Computed values

Calculations on GaIn₅Sb₆ (Pm) (uniaxial strain ε = -1.2% along [010]) with PET-OMAD-S (machine-learned potential) yield a strain energy of 0.780 meV/atom and a uniaxial stress (tension positive) of -0.647 GPa. Calculations on Nb₂Pt₃SSe₉ (P3m1) (in the V₂Pt₃SSe₉ lattice) with LAK yield a D(E) averaged from about 0.4 eV below to about 0.4 eV above E_F of 0.354 states/eV per atom. With GGA-PBEsol, we obtain for V2CoNiSi8 (R3m) (+2% biaxial strain in the (0001) plane) a D(E) averaged from about 0.4 eV below to about 0.4 eV above E_F of 0.488 states/eV per atom. Calculations on rock-salt InN with GGA-PBEsol yield a D(E) averaged from about 0.2 eV below to about 0.2 eV above E_F of 0.021 states/eV per atom, a VRH shear modulus G of 104.9 GPa, a Hill-averaged Young's modulus of 263.3 GPa, a c11 of 287.9 GPa, a c12 of 124.9 GPa and a c44 of 124.1 GPa. Calculations on Pt3Cu4Al5 (Cmm2) with SevenNet-0 (machine-learned potential) (remark: doubtful: it relaxed to a cell whose proportions differ from the given one's by over 8%) yield a volume of 14.4 Å^3/atom. Calculations on Au₂Li₄SiSn (R3m) with GGA-PBEsol yield a formation enthalpy of -0.51 eV/atom. With GGA-PBEsol, we obtain for sulvanite-type Cu₃Se₄Ta (uniaxial strain ε = +2.4% along [111]) a lowest optical-branch frequency at the BZ center (negative for an imaginary mode) of 74.59 cm⁻¹, a direction-averaged optical dielectric constant of 7.425, a zero-frequency electronic refractive index (directional average) of 2.725 and a birefringence n_∥ − n_⊥ relative to the optic axis of 0.024. Calculations on ZrS2 (P21/c) with GFN1-xTB (tight binding) yield a relative total energy (P42/nmc phase taken as zero) of -50.11 meV/atom. Calculations on BrCl₂Na₃ (P6̄m2) with GGA-PBE yield a lowest optical-branch frequency at the BZ center (negative for an imaginary mode) of 53.55 cm⁻¹. With MACE-MPA-0 (machine-learned potential), we obtain for L12 Al₃Ti a polycrystalline longitudinal sound velocity of 7.679 km/s, a transverse acoustic velocity v_T in polycrystalline form of 4.392 km/s and a Debye temperature Θ_D from the average sound velocity of 582.3 K. Measurements on Al3Ti (I4/mmm) find a Debye temperature of 681 K (single crystal, 295 K, from elastic constants, ultrasonic velocities). With GGA-PBEsol, we obtain for orthorhombic Br₂Ca (uniaxial strain ε = +1% along [010]) a volume of 32.0 Å^3/atom. As measured, unstrained Br2Ca (Pnnm) has a volume of 32.74 Å³/atom (diffraction). Calculations on O₆Pb₂SnTi (I4mm) with LDA (remark: doubtful: it includes the strain energy of another functional's geometry) yield a formation enthalpy of -2.04 eV/atom.